When Al1 Eu2 O6 Si1 [C2, no. 5] is calculated with r²SCAN, the magnetic moment is 0.00 μB per atom.
When F3 Mn1 [P4/mbm, no. 127] is calculated with r2SCAN+U, the density is 3.33 g/cm³, the energy above competing phases is 23 meV/atom and the states at Fermi level is 0.13 per eV per atom. In the lab, F3 Mn1 (triclinic, distorted rhombohedral, P-1) shows a density of 3.66 g/cm³ (powder, X-ray diffraction).
We ran HSE06 on Cl1 O2 Ta1 [Cmcm, no. 63] and found that its computed least direct gap is 3.60 eV.
When Ni3 Pt2 Sn4 [P3m1, no. 156] is calculated with r²SCAN, the volume is 17.4 Å³ per atom.
When N5 Ti4 U1 [R-3m, no. 166] is calculated with r²SCAN (remark: the magnetic order is undecided), the largest atomic moment is 1.19 μB, the magnetisation is 0.00 T, the size of the spin polarisation at Fermi level is 0.0 % and the lead of parallel spins over the best other order is -4 meV per magnetic atom.
When F6 Lu1 Pb1 Rb1 [P-6, no. 174] is calculated with r²SCAN, the formation energy is -3.46 eV per atom.
When Ni7 O8 [Fm-3m, no. 225] (double counting: fixed, kelvin: 600) is calculated with PBEsol+DMFT at 600 K with no U on the anions and a fixed double counting, the magnetic ions' share of the states at the poorer edge of the gap by DMFT, taken as 0 if there is no gap or a wide band sets it is 25 %.
We ran r²SCAN on ThU3S4 [Pm-3m] and found that its density is 9.88 g/cm³, its energy above competing phases is 14 meV/atom, its cohesive energy is 6.09 eV/atom and its states at Fermi level is 0.71 per eV per atom.
When Na2CrCl4 [P21/c] is calculated with r2SCAN+U, the spin polarisation of a current along its best direction is 0.0 %, the largest altermagnetic splitting is 0.00 eV, the mean altermagnetic splitting is 0.000 eV and the lead of the best altermagnetic order over the best other is -1.9 meV per magnetic atom.
When CuCrO(AsO4) [C2/c] is calculated with r²SCAN, the magnetic moment is 0.25 μB per atom.
When CaBe4O5 [C2] is calculated with r2SCANh, the computed band gap is 5.74 eV.
We ran r2SCAN+rVV10 on SbAs7 [R3m] and found that its volume is 23.4 Å³ per atom.
When C2 Fe1 Mn3 [Pm, no. 6] is calculated with r²SCAN, the computed band gap is 0.00 eV.
We ran r2SCAN+U on Ba2Ni2O5 [P3m1] and found that its formation energy is -1.85 eV per atom.
When Mg1 O6 Sr2 U1 [P2_1/c, no. 14] is calculated with HSE06, the computed band gap is 4.04 eV.
We ran r2SCAN+rVV10 on Cu1 Se2 Tl1 [I-42d, no. 122] and found that its volume is 25.2 Å³ per atom. When it is measured, the volume is 24.81 Å³/atom (diffraction).
We ran r²SCAN on Al1 Hf1 Nb2 [P4_2/mmc, no. 131] and found that its density is 8.84 g/cm³, its cohesive energy is 5.88 eV/atom and its states at Fermi level is 1.124 per eV per atom.
When Br1 K1 O3 [R3m, no. 160] is calculated with r²SCAN, the density is 3.28 g/cm³ and the cohesive energy is 2.81 eV/atom. When it is measured, the density is 3.27 g/cm³ (hexagonal, 298 K).
We ran r2SCAN+rVV10 on kesterite Cu2ZnSiTe4 and found that its computed least direct gap is 0.91 eV. Experimentally, Cu2ZnSiTe4 (tetragonal, I-42m) has a band gap of 1.47 eV.
When Cu3 Te2 Tl1 [C2/m, no. 12] is calculated with r²SCAN, the density is 7.82 g/cm³, the energy above competing phases is 28 meV/atom and the cohesive energy is 3.19 eV/atom.
We ran r2SCAN+rVV10 on fluorite-type BaBr2 [Fm-3m] and found that its formation energy is -2.53 eV per atom. As measured, BaBr2 (orthorhombic, Pnma) has a formation enthalpy of -2.618 eV/atom (298 K).
When CsCrCl3 [C2/c] is calculated with r2SCAN+rVV10, the largest atomic moment is 3.37 μB, the magnetisation is 0.00 T and the lead of parallel spins over the best other order is -57 meV per magnetic atom. When CsCrCl3 (phase not stated) is measured, the ordered moment is 3.2 μB (for Cr, neutron diffraction).
When MgBe2S4 [P21/c] is calculated with r²SCAN, the volume is 17.1 Å³ per atom.
When Cs1 H2 P1 [P2_1, no. 4] is calculated with G0W0 with the Bethe-Salpeter equation (from r2SCAN), the energy of the lowest direct exciton by G0W0 and the Bethe-Salpeter equation is 3.52 eV and the computed binding energy of the exciton that the optical gap counts is 0.68 eV.